Simulation summary

vdW-DF3-opt1 run on CuInO3SSr2 (P4/nmm), +1.6% biaxial strain in the (001) plane finished: calculated smallest direct gap = 0.761 eV; vs expt.: unstrained CuInO3SSr2 (P4/nmm): band gap = 2.29 eV (powder, diffuse reflectance)
DFT (PBEsol) run on CuLaO2 (P63/mmc) finished: lowest optical phonon at the zone centre (negative if imaginary) = 29.54 cm⁻¹, mean electronic relative permittivity = 4.917, long-wavelength refractive index (mean over directions) = 2.217, birefringence (extraordinary less ordinary index) = -0.113
MACE-MPA-0 (machine-learned potential) run on barium cuprate (BaCuO2) (Cmmm) finished: volume = 15.6 Å³ per atom
MACE-MPA-0 (machine-learned potential) run on Pt3RuSr8 (Pm-3m) (remark: without LO-TO splitting) finished: highest zone-center phonon = 131 cm⁻¹
r²SCAN+D3(BJ) run on AcLi2NaP2 (P-3m1) finished: volume = 19.9 Å³ per atom
hybrid DFT (HSE06) run on Cd6SeTe5 (P3m1) finished: volume = 34.3 Å³ per atom
r²SCAN+D4 run on Cs2GaInSe4 (C2) finished: hole mass (harmonic mean over directions) = 1.339 m_e, highest zone-centre vibration of the computed cell = 265.1 cm⁻¹, energy of mixing from CsGaSe2 and CsInSe2 in the C2/c structure = 5.119 meV/atom
DSH run on Ba2LuVO6 (Fm-3m), on the lattice of Ba2ScVO6 finished: calculated smallest direct gap = 3.816 eV
DFT (LDA) run on C4GeNbSi4 (Cm) finished: density of states within about 0.2 eV of the Fermi level = 0.287 states/eV per atom
r²SCAN+D3(BJ) run on CdI2-type hafnium diselenide (remark: doubtful: two programs disagree under rev-vdW-DF2) finished: lattice thermal conductivity along the c axis at 300 K = 2.147 W/(m K)
DFT (LDA) run on AgScY2 (P4mm) finished: volume = 24.1 Å³ per atom
hybrid DFT (HSE06) run on O6PbRuTe (P312) (remark: without LO-TO splitting) finished: highest zone-center phonon = 678 cm⁻¹